DFT results

Formula & Symmetry & System & Functional & Result & experiment \\
\hline
LiNa5B6O12 & P1 & - & r2SCAN & density 3.17 g/cm³; energy above competing phases 79 meV/atom; cohesive energy 5.64 eV/atom & - \\
In2RhCo3Ti2 & P4/nmm & double counting: fixed, bands: r2scan, kelvin: 600 & r2SCAN+DMFT at 600 K with a fixed double counting, paramagnetic & paramagnet's gap by DMFT 0.0 eV; paramagnet's largest lasting local moment along one axis by DMFT 0.48 μB; largest instantaneous local moment along one axis by DMFT 1.56 μB & - \\
thio-LISICON Li4GeS4 & - & - & r2SCANh & calculated least direct gap 3.71 eV; density 2.27 g/cm³; energy above competing phases -23 meV/atom & band gap 4.13 eV (orthorhombic), density 2.255 g/cm³ (orthorhombic, X-ray density) \\
Co3La2O7 & P21 & (001)-oriented surface & r2SCAN & surface energy 1.0 J/m² & - \\
WCr2 & I4/mmm & - & r2SCAN & magnetic moment 0.0 μB per atom & - \\
SnCo4Sc2Ge & P4/mmm & double counting: fixed, bands: pbesol, kelvin: 600 & PBEsol+DMFT at 600 K with a fixed double counting & magnetic ions' share of the states at the poorer edge of the gap by DMFT, taken as 0 if there is no gap or a wide band sets it 0.00 % & - \\
SnHgLi2Te4 & Pmn21 & - & G0W0 with spin-orbit coupling & calculated band gap 1.5 eV & - \\
Sn2SrO5 & C2/c & - & r2SCAN & formation energy -2.1 eV per atom & - \\
Ta2CoO7 & C2/c & - & r2SCAN+U+rVV10 & calculated band gap 1.1 eV & - \\
Th2W2O7 & Fd-3m & - & r2SCAN & bulk modulus 208 GPa & - \\
V2CuS4 & Cm & - & r2SCAN & formation energy -0.9 eV per atom & - \\
BiPO4 & C2/c & - & r2SCAN & volume 12 Å³ per atom & BiPO4 (P21/m): volume 13.44 Å³/atom (diffraction) \\